Calculated properties

Task: estimate the DFT-r2SCAN result for the barium lead oxide BaPb2O3 (R-3m, rhombohedral).
Answer: volume 23.9 Å³/atom

Task: estimate the DFT-r2SCAN result for NaNi3SnS2 (R-3m).
Answer: volume 17.7 Å³/atom

Task: estimate the DFT-r2SCAN result for Na2Hg (P6/mmm).
Answer: volume 25.4 Å³/atom

Task: estimate the r²SCAN+rVV10 result for NaBaCeSbO6 (F-43m, cubic).
Answer: volume 14.7 Å³/atom

Task: estimate the r²SCAN+rVV10 result for GaTeI (Pnnm, orthorhombic).
Answer: volume 34.7 Å³/atom

Q: What does rev-vdW-DF2 give for NbO2(OCN) (Pc, monoclinic)?
A: The volume is 15.0 Å³/atom.

Task: estimate the r²SCAN+rVV10 result for the potassium rhenium phosphide KReP2 (P63/mmc, hexagonal).
Answer: volume 19.0 Å³/atom

Q: What does DFT-r2SCAN give for the lithium silver boride LiAgB2 (P3m1, trigonal)?
A: The volume is 11.7 Å³/atom.

Q: What does r²SCAN+rVV10 give for the potassium phosphide KP2 (Cmcm, orthorhombic)?
A: The volume is 29.5 Å³/atom.

Q: What does r²SCAN+rVV10 give for cesium thiocyanate (Pnma, orthorhombic)?
A: The volume is 25.4 Å³/atom.
In the lab, it shows a volume of 26.31 Å³/atom (diffraction).

Q: What does r²SCAN+D4 give for TiGe2TeF6 (Amm2) (no spin)?
A: The volume is 17.9 Å³/atom.

Task: estimate the DFT-r2SCAN result for Li2MgIn (Fm-3m).
Answer: volume 18.6 Å³/atom

Q: What does r²SCAN+rVV10 give for KNaAs2H4 (C2)?
A: The volume is 18.2 Å³/atom.

Task: estimate the r²SCAN+rVV10 result for antimony trifluoride (R3m, rhombohedral).
Answer: volume 15.8 Å³/atom
In the lab, SbF3 (Ama2) shows a volume of 16.76 Å³/atom (diffraction).

Q: What does DFT-r2SCAN give for LiAl7Si2N10 (P21, monoclinic)?
A: The volume is 10.1 Å³/atom.

Task: estimate the r²SCAN+rVV10 result for Cs2TlSbI6 (Fm-3m, cubic).
Answer: volume 48.0 Å³/atom

Q: What does DFT-r2SCAN give for the cesium lead sulfide Cs2Pb2S3 (I213, cubic)?
A: The volume is 42.7 Å³/atom.

Task: estimate the DFT-r2SCAN result for Ba3Au intermetallic (R-3m, rhombohedral).
Answer: volume 55.1 Å³/atom

Task: estimate the DFT-r2SCAN result for CuGaSeS (I212121, orthorhombic).
Answer: volume 20.1 Å³/atom

Task: estimate the DFT (LDA) result for TaWAs4 (Cm).
Answer: volume 16.8 Å³/atom

Task: estimate the r²SCAN+rVV10 result for Ra2Hg2Pb intermetallic (Immm, orthorhombic).
Answer: volume 36.4 Å³/atom

Q: What does r²SCAN+rVV10 give for the thorium aluminum hydride Th2AlH4 (I4/mcm, tetragonal)?
A: The volume is 13.4 Å³/atom.

Task: estimate the r²SCAN+rVV10 result for sulvanite copper niobium selenide (P-43m, cubic).
Answer: volume 22.1 Å³/atom

Task: estimate the DFT-r2SCAN result for LiThGeAs (P4/nmm, tetragonal).
Answer: volume 21.2 Å³/atom

Task: estimate the r²SCAN+rVV10 result for Li2TiS3 (C2/c).
Answer: volume 16.0 Å³/atom

Task: estimate the DFT (LDA) result for LuCo intermetallic (Pm-3m, cubic).
Answer: volume 15.7 Å³/atom

Q: What does DFT-r2SCAN give for YBeAl3 intermetallic (I4mm, tetragonal)?
A: The volume is 17.4 Å³/atom.

Q: What does DFT-r2SCAN give for CsCl-type ScPt?
A: The volume is 17.7 Å³/atom.
Experimentally, it has a volume of 17.45 Å³/atom (diffraction).

Task: estimate the DFT-r2SCAN result for ScZrAl4 (R-3m).
Answer: volume 17.8 Å³/atom

Q: What does r²SCAN+U give for the lithium cobalt rhodium oxide Li2CoRhO4 (Pmc21, orthorhombic)?
A: The volume is 9.4 Å³/atom.

Q: What does DFT-r2SCAN give for NaCdTa2S4 (R-3m)?
A: The volume is 19.1 Å³/atom.

Q: What does r²SCAN+rVV10 give for YbTh intermetallic (Pm-3m, cubic)?
A: The volume is 31.0 Å³/atom.